Comparing methods with experiment: lattice constant a

rock-salt NaF
- experiment: 4.62 Å (298 K)
- experiment: 4.633 Å (cubic, 298 K, asymmetric X-ray film method)
- experiment: 4.634 Å (powder, X-ray diffraction)
- experiment: 4.63 Å (298 K)
- calculated, DFT (LDA): 4.515 Å
- calculated, PBE0: 4.636 Å
- calculated, DFT-HSE06: 4.637 Å

half-Heusler YNiBi
- experiment: 6.408 Å (powder XRD)
- calculated, DFT-r2SCAN: 6.45 Å
- calculated, DFT-PBEsol: 6.39 Å
- calculated, DFT-PBE: 6.483 Å

rock-salt KBr (Fm-3m)
- experiment: 6.59 Å (rock salt, single crystal, X-ray diffraction)
- experiment: 6.58 Å (rock-salt, powder X-ray diffraction)
- experiment: 6.6 Å (NaCl type, 298 K)
- experiment: 6.599 Å (single crystal, 298 K, grown from aqueous solution at 1 g, aged 4 years)
- calculated, DFT-PBEsol: 6.555 Å
- calculated, PBE0: 6.661 Å
- calculated, DFT-r2SCAN: 6.609 Å

Ba2Ta15O32 (R-3)
- experiment: 7.773 Å (diffraction)
- calculated, DFT-r2SCAN: 7.8 Å